Calculated properties

MACE-MPA-0 (machine-learned potential) gives SnGeO2 (space group R-3m) a mean atomic volume of 15.3 Å3/atom.
DFT-LDA predicts that MgSnGe2O4 (space group Cm) (remark: doubtful) has a harmonic average of the effective mass of holes over crystal directions of 1.256 m0.
DFT (PBEsol) gives CdHgS2 (space group R3m) a mean atomic volume of 25.1 Å3/atom.
DFT (PBEsol) predicts that Mn2SbCl (space group P3m1) (remark: doubtful: the cell's symmetry or starting geometry may have kept it from a lower structure) has a net spin moment of 2.37 μ_B/atom.
r2SCAN meta-GGA gives rhodium metal (space group Fm-3m) a mean atomic volume of 13.9 Å3/atom. Experimentally, it has a volume of 13.75 Å³/atom (diffraction).
r2SCAN+rVV10 gives Cd4SSeTe2 (space group Pm) an enthalpy of formation of -0.52 eV atom⁻¹.
PET-MAD-S 1.6 (machine-learned potential) predicts that TaWSi4 (space group Cmmm) (uniaxial strain ε = -0.75% along [001]) (remark: without LO-TO splitting) has a highest optical phonon frequency at Γ of 388 cm-1.
MACE-MPA-0 (machine-learned potential) gives Ba3SrTaNbSe9 (space group P3m1) a softest optical mode frequency at q = 0 (negative if unstable) of -62.60 cm-1.
DFT (PBEsol) predicts that RuCo2Ni3Si3 (space group Amm2) has an enthalpy of formation of -0.51 eV atom⁻¹.
RPBE gives Mg2Cd4ZnS7 (space group R-3m) a computed minimum direct energy gap of 0.800 eV.
GFN1-xTB (tight binding) gives ordered Ga0.5Al0.5P (space group R3m) a mean atomic volume of 21.9 Å3/atom.
PBE0@PBE gives stishovite (silica) (space group P4_2/mnm) a computed bandgap energy of 8.26 eV. Measurements on it find an optical gap of 8.75 eV (single crystal, 290 K, optical absorption threshold).
SevenNet-l3i5 (machine-learned potential) gives Y3InN4 (space group R-3m) (uniaxial strain ε = -0.8% along [0001]) a mean atomic volume of 14.3 Å3/atom.
DFT (PBEsol) predicts that BaSrHf2O6 (space group Cmmm) (uniaxial strain ε = -0.75% along [100]) has a mean atomic volume of 14.0 Å3/atom.
DFT (PBE) gives Ag2CuIn3Sn2 (space group Pm) a mean atomic volume of 23.5 Å3/atom.
TPSS gives ordered Sn0.5Ge0.25Si0.25 (space group Pmm2) ((001) in-plane biaxial strain of +1.5%) a density of states N(E) averaged over approximately E_F ± 0.2 eV of 0.058 states/eV per atom.
r2SCAN+D3(BJ) gives InGaO3 II (uniaxial strain ε = +0.5% along [0001]) a computed minimum direct energy gap of 2.393 eV. Experimentally, unstrained InGaO3 (β-Ga2O3 type, C2/m) has a band gap of 3.3 eV (approximate).
DFT (PBEsol) predicts that In6GaP5As2 (space group I4mm) has a mean atomic volume of 20.6 Å3/atom.
DFT (PBEsol) gives rhombohedral Th2Co17 (uniaxial strain ε = +3% along [11-20]) an average transverse strain of -0.878 %.
r2SCAN meta-GGA predicts that Ti4Pt3CoSi8 (space group Pm) has a mean atomic volume of 15.1 Å3/atom.
DFT-LDA predicts that WZrS2Te2 (space group P-6m2) has a density of states N(E) averaged over approximately E_F ± 0.2 eV of 0.509 states/eV per atom.
PBE+U gives Rb2K2Co3O5 (space group P-1) a mean atomic volume of 17.3 Å3/atom.
rev-vdW-DF2 predicts that pyrochroite MnH2O2 (remark: not the ground state) has a C33 of 59.30 GPa, a C44 of 23.69 GPa, a largest atomic spin magnetic moment of 4.501 μ_B and a Poisson's ratio (Voigt–Reuss–Hill average) of 0.254. When it is measured, the ordered moment is 4.9 μB (trigonal, for Mn, 4.2 K).
PBE+U gives V2Mo4TlO17 (space group P-3m1) a mean atomic volume of 15.6 Å3/atom.